Computed values

## Ag2Se (space group No. 225)
PW91 results
calculated band gap: 0.00 eV
experiment: Ag2Se (P212121): band gap = 0.07 eV (approximate)

## RhRu (space group No. 187)
SCAN results
density of states within about 0.2 eV of the Fermi level: 1.033 states/eV per atom
mean Fermi velocity: 4.909 10⁵ m/s
energy relative to the CuPt type structure: -27.22 meV/atom

## Ta2AgLiO6 (space group No. 146), -1.5% biaxial strain in the (0001) plane
PBE results
remark: doubtful
hole mass (harmonic mean over directions): 1.751 m_e

## GeSi4C5 (space group No. 160)
PBEsol results
density: 3.821 g/cm³
mean distance to the nearest neighbour: 1.893 Å
lattice constant a: 3.109 Å
lattice constant c: 38.16 Å
mean distance from the Ge site to its 4 nearest neighbours: 1.944 Å

## Al3In3PAs5 (space group No. 8), -1.5% uniaxial strain along [001]
LDA results
mean electron effective mass: 0.05 electron masses

## TiMg2SiO6 (space group No. 146)
PBEsol results
density: 3.860 g/cm³
mean distance to the nearest neighbour: 1.856 Å
lattice constant a: 4.921 Å
lattice constant c: 13.57 Å
mean distance from the Ti site to its 6 nearest neighbours: 1.965 Å

## FeCoLa2O6 (space group No. 225)
PET-OMat-S (machine-learned potential) results
bulk modulus: 173 GPa

## HgPt2S3 (space group No. 164)
r2SCAN results
volume: 19.5 Å³ per atom

## NiMnP (space group No. 189)
TPSS results
density of states within about 0.2 eV of the Fermi level: 0.597 states/eV per atom
spin polarisation near the Fermi level: -56.83 %
largest spin moment on one atom: 2.409 μB

## CrBaF5 (space group No. 19)
PBE+U results
lattice constant a: 5.187 Å
lattice constant b: 5.805 Å
lattice constant c: 14.10 Å
experiment: a = 4.947 Å (X-ray powder diffraction, on the paper's own axes)

## Li2ClI (space group No. 38)
LDA results
remark: doubtful
hole mass (harmonic mean over directions): 0.520 m_e

## VSi2 (space group No. 139)
PBEsol results
formation energy: -0.51 eV per atom
experiment: VSi2 (P6222): formation enthalpy = -30 kcal/mol (298 K)

## Cd3STe2 (space group Cm)
r2SCAN+rVV10 results
mean electron effective mass: 0.10 electron masses

## SiO2 (space group No. 180)
PBEsol results
calculated smallest direct gap: 5.682 eV
experiment: SiO2 (P42/mnm): optical gap = 8.75 eV (single crystal, 290 K, optical absorption threshold)

## WO3 (space group No. 129)
LAK results
remark: doubtful: it includes the strain energy of another functional's geometry
energy relative to the P21/c structure: 5.99 meV/atom

## Ti4Si3Ge (space group No. 10)
PBE results
density of states within about 0.2 eV of the Fermi level: 0.534 states/eV per atom

## PbIn2 (space group No. 225), on the lattice of Mg2Pb
PBEsol results
mean Fermi velocity: 10.26 10⁵ m/s
Drude plasma energy (mean over directions): 5.699 eV
resistivity times mean free path, ρλ (mean over directions): 18.24 10⁻¹⁶ Ω m²

## CuPbS2 (space group No. 123)
MACE-MPA-0 (machine-learned potential) results
remark: without LO-TO splitting
highest zone-center phonon frequency: 259 cm⁻¹

## ZrHfCN (space group No. 160)
PBE results
density of states within about 0.2 eV of the Fermi level: 0.246 states/eV per atom
mean Fermi velocity: 8.368 10⁵ m/s

## Na6CTe (space group No. 187)
PET-OMat-S (machine-learned potential) results
lowest optical phonon at the zone centre (negative if imaginary): -85.60 cm⁻¹

## SnGePCl, two-dimensional structure, +2.25% biaxial strain in its plane
PBEsol results
energy relative to the unstrained cell: 4.147 meV/atom
mean in-plane stress, positive in tension: 1.454 N/m

## famatinite-type Cu3AsSe4, +3% uniaxial strain along [100], other dimensions held
PW91 results
density of states within about 0.2 eV of the Fermi level: 0.382 states/eV per atom

## Mg3YSi2 (space group No. 191), at 0.5 GPa
LDA results
density of states within about 0.2 eV of the Fermi level: 0.453 states/eV per atom

## SiGe (space group No. 156)
PBE results
lattice constant a: 3.962 Å
lattice constant c: 13.00 Å
density: 3.787 g/cm³
mean distance to the nearest neighbour: 2.407 Å
shortest distance from Ge to its first shell of neighbours: 2.427 Å
longest distance from Ge to its first shell of neighbours: 2.502 Å